| formula | space group | case | method | remark | result | experiment |
|---|---|---|---|---|---|---|
| WO3 | Pm-3m | - | PBE | - | shear modulus (Hill average) 125.9 GPa; Young's modulus (Hill average) 319.8 GPa; energy relative to the P-421m structure 27.41 meV/atom; Poisson's ratio (Hill average) 0.270; longitudinal speed of sound in a polycrystal 7.654 km/s | - |
| InAlSb2 | R3m | - | PBEsol | - | shear modulus (Hill average) 24.51 GPa; Young's modulus (Hill average) 62.82 GPa; energy relative to the P3m1 structure -4.39 meV/atom; Poisson's ratio (Hill average) 0.281; Vickers hardness (empirical estimate) 3.702 GPa | - |
| Ti4ZnSiC2 | P-6m2, no. 187 | - | PET-OMat-S (machine-learned potential) | - | shear modulus (Hill average) 86.00 GPa; Young's modulus (Hill average) 212.9 GPa; elastic constant C11 271.6 GPa; elastic constant C12 86.02 GPa; elastic constant C13 63.18 GPa; elastic constant C33 254.4 GPa | - |
| RbBiRu2O6 | P4/mmm, no. 123 | - | MACE-MPA-0 (machine-learned potential) | - | shear modulus (Hill average) 58.53 GPa; Young's modulus (Hill average) 156.6 GPa; elastic constant C11 206.2 GPa; elastic constant C12 110.4 GPa; elastic constant C13 136.4 GPa; elastic constant C33 311.1 GPa | - |
| TaMo3C4 | Pm-3m | on the lattice of TaTi3C4 | SevenNet-0 (machine-learned potential) | - | shear modulus (Hill average) 55.04 GPa; Young's modulus (Hill average) 156.6 GPa; elastic constant C11 494.8 GPa; elastic constant C12 257.8 GPa; elastic constant C44 31.05 GPa; Poisson's ratio (Hill average) 0.422 | - |
| FeCu | R-3m | - | EAM (force field) | - | shear modulus (Hill average) 34.59 GPa; Young's modulus (Hill average) 95.54 GPa; elastic constant C11 216.4 GPa; elastic constant C12 101.5 GPa; elastic constant C13 81.35 GPa; elastic constant C33 242.8 GPa | - |
| Ti3Ge2Si | P6_3/mmc, no. 194 | - | PET-OMAD-S (machine-learned potential) | - | shear modulus (Hill average) 46.97 GPa; Young's modulus (Hill average) 124.1 GPa; elastic constant C11 144.2 GPa; elastic constant C12 86.15 GPa; elastic constant C13 105.8 GPa; elastic constant C33 167.4 GPa | - |
| WSiC2 | P6_3mc, no. 186 | - | MACE-MPA-0 (machine-learned potential) | - | shear modulus (Hill average) 99.13 GPa; Young's modulus (Hill average) 253.5 GPa; elastic constant C11 331.2 GPa; elastic constant C12 92.55 GPa; elastic constant C13 128.6 GPa; elastic constant C33 362.7 GPa | - |
| ordered In0.75Ga0.25Sb | Cm, no. 8 | - | PET-OMat-S (machine-learned potential) | - | shear modulus (Hill average) 18.04 GPa; Young's modulus (Hill average) 46.53 GPa; Poisson's ratio (Hill average) 0.289; Vickers hardness (empirical estimate) 2.724 GPa; longitudinal speed of sound in a polycrystal 3.370 km/s; transverse speed of sound in a polycrystal 1.834 km/s | - |
| AlSb | F-43m | - | LDA | - | shear modulus (Hill average) 32.23 GPa; Young's modulus (Hill average) 81.24 GPa; elastic constant C11 86.77 GPa; elastic constant C12 41.38 GPa; elastic constant C44 40.77 GPa | shear modulus 33 GPa (polycrystal, 298 K), Young's modulus 83 GPa (polycrystal, 298 K), C11 89.39 GPa (sphalerite, 300 K, ultrasonic wave propagation), C12 43.41 GPa (single crystal, 298 K), C44 40.76 GPa (single crystal, 298 K) |
| ordered In0.25Al0.75Sb | P-4m2, no. 115 | - | PET-MAD-S 1.6 (machine-learned potential) | - | shear modulus (Hill average) 24.46 GPa; Young's modulus (Hill average) 62.87 GPa; elastic constant C11 87.34 GPa; elastic constant C12 21.73 GPa; elastic constant C13 37.78 GPa; elastic constant C33 69.88 GPa | - |
| Fe2Co3Pd3 | Fmmm | - | EAM (force field) | - | shear modulus (Hill average) 56.96 GPa; Young's modulus (Hill average) 154.3 GPa | - |
| BaAl2 | Fd-3m | - | SevenNet-l3i5 (machine-learned potential) | - | shear modulus (Hill average) 17.82 GPa; Young's modulus (Hill average) 47.31 GPa; elastic constant C11 70.38 GPa; elastic constant C12 33.41 GPa; elastic constant C44 17.38 GPa; Poisson's ratio (Hill average) 0.328 | - |
| MgS3 | P-42_1m, no. 113 | - | PET-OMat-S (machine-learned potential) | doubtful: it relaxed to a cell whose proportions differ from the given one's by over 8% | shear modulus (Hill average) 10.40 GPa; Young's modulus (Hill average) 25.91 GPa; elastic constant C11 81.26 GPa; elastic constant C12 45.14 GPa; elastic constant C13 -0.30 GPa; elastic constant C33 5.92 GPa | - |
| Si3C2Ge | P3m1 | - | PET-OMat-S (machine-learned potential) | - | shear modulus (Hill average) 53.19 GPa; Young's modulus (Hill average) 140.9 GPa; elastic constant C11 210.2 GPa; elastic constant C12 75.94 GPa; elastic constant C13 101.1 GPa; elastic constant C33 231.9 GPa | - |
| Pb3SnC2 | P-3m1, no. 164 | - | PET-OMat-S (machine-learned potential) | doubtful: it relaxed to a cell whose proportions differ from the given one's by over 8% | shear modulus (Hill average) 4.05 GPa; Young's modulus (Hill average) 11.70 GPa; Poisson's ratio (Hill average) 0.445; longitudinal speed of sound in a polycrystal 2.204 km/s; transverse speed of sound in a polycrystal 0.696 km/s; elastic Debye temperature 80.38 K | - |
| InN | P6_3/mmc, no. 194 | - | PBE | - | shear modulus (Hill average) 31.18 GPa; Young's modulus (Hill average) 87.13 GPa; Poisson's ratio (Hill average) 0.397 | - |
| BP | P-6m2, no. 187 | - | LDA | - | shear modulus (Hill average) 48.38 GPa; Young's modulus (Hill average) 119.0 GPa; elastic constant C11 422.1 GPa; elastic constant C12 117.9 GPa; elastic constant C13 0.53 GPa | BP (F-43m): shear modulus 157 GPa (polycrystal, derived from nanoindentation modulus and X-ray bulk modulus), Young's modulus 324 GPa |
| normal spinel Zn2SnO4 | - | - | PBE | - | shear modulus (Hill average) 47.05 GPa; Young's modulus (Hill average) 127.8 GPa; elastic constant C11 182.1 GPa; elastic constant C12 133.6 GPa; elastic constant C44 73.23 GPa | - |
| CoAg2Al5 | P-3m1, no. 164 | - | PET-OMat-S (machine-learned potential) | - | shear modulus (Hill average) 27.57 GPa; Young's modulus (Hill average) 75.09 GPa; elastic constant C11 129.1 GPa; elastic constant C12 67.60 GPa; elastic constant C13 69.94 GPa; elastic constant C33 142.6 GPa | - |
| GaIn2N2As | P3m1, no. 156 | - | MACE-MPA-0 (machine-learned potential) | - | shear modulus (Hill average) 33.77 GPa; Young's modulus (Hill average) 89.73 GPa; elastic constant C11 148.0 GPa; elastic constant C12 63.97 GPa; elastic constant C13 55.31 GPa; elastic constant C33 140.7 GPa | - |
| ordered Hg0.5Zn0.5S | P3m1, no. 156 | - | Stillinger-Weber (force field) | - | shear modulus (Hill average) 28.06 GPa; Young's modulus (Hill average) 75.94 GPa; elastic constant C11 129.8 GPa; elastic constant C12 67.08 GPa; elastic constant C13 63.12 GPa; elastic constant C33 128.7 GPa | - |
| ordered Zn0.2Hg0.8S | I-4m2, no. 119 | - | PBEsol | - | shear modulus (Hill average) 18.16 GPa; Young's modulus (Hill average) 49.74 GPa; elastic constant C11 92.32 GPa; elastic constant C12 39.49 GPa; elastic constant C13 57.26 GPa; elastic constant C33 79.04 GPa | - |
| IrNi3GeSi3 | Pm, no. 6 | - | SevenNet-l3i5 (machine-learned potential) | - | shear modulus (Hill average) 48.24 GPa; Young's modulus (Hill average) 132.1 GPa; Poisson's ratio (Hill average) 0.369; longitudinal speed of sound in a polycrystal 5.307 km/s; transverse speed of sound in a polycrystal 2.414 km/s; elastic Debye temperature 343.1 K | - |